Simulation summary

With PBEsol, we obtain for ZnAlNO (#29) (remark: without LO-TO splitting) a highest Γ-point phonon frequency of 742 cm^-1.
With PBEsol, we obtain for Li8SF6 (R-3) (remark: without LO-TO splitting) a highest Γ-point phonon frequency of 572 cm^-1.
Calculations on Ca4AsSbO (#107) (+1.6% biaxial strain in (100), no Poisson relaxation) with PBEsol (remark: without LO-TO splitting) yield a highest Γ-point phonon frequency of 374 cm^-1.
With HSE06+D3, we obtain for LaFClI (R3m) (+1.5% biaxial strain in the (0001) plane) (remark: without LO-TO splitting) a highest Γ-point phonon frequency of 274 cm^-1.
With PBEsol, we obtain for Ga2AsBi (R3m) (remark: without LO-TO splitting) a highest Γ-point phonon frequency of 239 cm^-1.
Calculations on Cu2IrZn (P4/mmm) with PBEsol (remark: without LO-TO splitting) yield a highest Γ-point phonon frequency of 244 cm^-1.
With PBEsol, we obtain for monocalcium aluminate (#11) (+1.6% biaxial strain in (001), no Poisson relaxation) (remark: without LO-TO splitting) a highest Γ-point phonon frequency of 688 cm^-1.
Calculations on ScCu2In3 (#191) with PBEsol (remark: without LO-TO splitting) yield a highest Γ-point phonon frequency of 251 cm^-1.
With PET-OMAD-S (machine-learned potential), we obtain for ordered PbZnSe1.5Te0.5 (#160) (remark: without LO-TO splitting) a highest Γ-point phonon frequency of 204 cm^-1.
With HISS, we obtain for Fr2CdH4 (#139) (under +3.6% shear between [001] and [110]) (remark: without LO-TO splitting) a highest Γ-point phonon frequency of 1115 cm^-1.
With MACE-MPA-0 (machine-learned potential), we obtain for CdPtSn2O6 (#65) (+0.75% strain applied along the [001] axis) (remark: without LO-TO splitting) a highest Γ-point phonon frequency of 627 cm^-1.
With r2SCAN, we obtain for Ni2AgSb (#225) (remark: without LO-TO splitting) a highest Γ-point phonon frequency of 190 cm^-1.
Calculations on Sc2SbBi (#194) (at a pressure of 2 GPa) with PET-OMat-S (machine-learned potential) (remark: without LO-TO splitting) yield a highest Γ-point phonon frequency of 244 cm^-1.
Calculations on germanium ditelluride (#152) with PBEsol (remark: without LO-TO splitting) yield a highest Γ-point phonon frequency of 207 cm^-1.
Calculations on Fr2NaGaCl5F (I4mm) with r2SCAN (remark: without LO-TO splitting) yield a highest Γ-point phonon frequency of 449 cm^-1.
Calculations on Se4O9 (#148) (-3% biaxial strain in (0001), no Poisson relaxation) with r2SCAN+D3(BJ) (remark: without LO-TO splitting) yield a highest Γ-point phonon frequency of 802 cm^-1.
With vdW-DF2, we obtain for TiS (P63/mmc) (-1.2% uniaxial strain along [1-100]) (remark: without LO-TO splitting) a highest Γ-point phonon frequency of 304 cm^-1.
Calculations on Al3Tl2P3S3 (#6) with r2SCAN (remark: without LO-TO splitting) yield a highest Γ-point phonon frequency of 506 cm^-1.
With PBEsol, we obtain for RbSnInBr4Cl2 (#5) (under biaxial strain of -1.6% in the (001) plane) (remark: without LO-TO splitting) a highest Γ-point phonon frequency of 234 cm^-1.
Calculations on LaTeCl (#129) with PET-OMAD-S (machine-learned potential) (remark: without LO-TO splitting) yield a highest Γ-point phonon frequency of 212 cm^-1.
With PET-OMat-S (machine-learned potential), we obtain for monoclinic copper germanium sulfide (under biaxial strain of +0.75% in the (001) plane) (remark: without LO-TO splitting) a highest Γ-point phonon frequency of 367 cm^-1.
Calculations on ordered In0.5Al0.5P (#25) with r2SCAN (remark: without LO-TO splitting) yield a highest Γ-point phonon frequency of 452 cm^-1.
With PBEsol, we obtain for BaIrF6 (R-3m) (+1.5% biaxial strain in the (11-20) plane) (remark: without LO-TO splitting) a highest Γ-point phonon frequency of 607 cm^-1.
Calculations on hexagonal Sb2Te with rVV10 (remark: without LO-TO splitting) yield a highest Γ-point phonon frequency of 162 cm^-1. As measured, Sb2Te (P-3m1) has a highest zone-centre phonon of 162 cm⁻¹ (film, Raman at room temperature).
With SevenNet-0 (machine-learned potential), we obtain for CaZrN2 (#166) (at a pressure of 12 GPa) (remark: without LO-TO splitting) a highest Γ-point phonon frequency of 601 cm^-1.
With HSE06, we obtain for LaPtGaN (P4/nmm) (remark: without LO-TO splitting) a highest Γ-point phonon frequency of 612 cm^-1.
Calculations on weberite strontium pyroantimonate (under biaxial strain of -2.4% in the (001) plane) with r2SCAN (remark: without LO-TO splitting) yield a highest Γ-point phonon frequency of 831 cm^-1.
Calculations on ordered Zr0.5Ti0.5Se2 (#10) with r2SCAN+D3(BJ) (remark: without LO-TO splitting) yield a highest Γ-point phonon frequency of 288 cm^-1.
Calculations on CsRbV2N4 (F-43m) with r2SCAN (remark: without LO-TO splitting) yield a highest Γ-point phonon frequency of 1061 cm^-1.
With HSE06, we obtain for B3 beryllium sulfide (under biaxial strain of +2% in the (110) plane) (remark: without LO-TO splitting) a highest Γ-point phonon frequency of 567 cm^-1.
Calculations on NbS2F2 (#2) (at a pressure of 1 GPa) with HSE06+D3(BJ) (remark: without LO-TO splitting) yield a highest Γ-point phonon frequency of 617 cm^-1.
Calculations on Au5Ag (Cmmm) (-1% uniaxial strain along [010]) with PET-OMAD-S (machine-learned potential) (remark: without LO-TO splitting) yield a highest Γ-point phonon frequency of 150 cm^-1.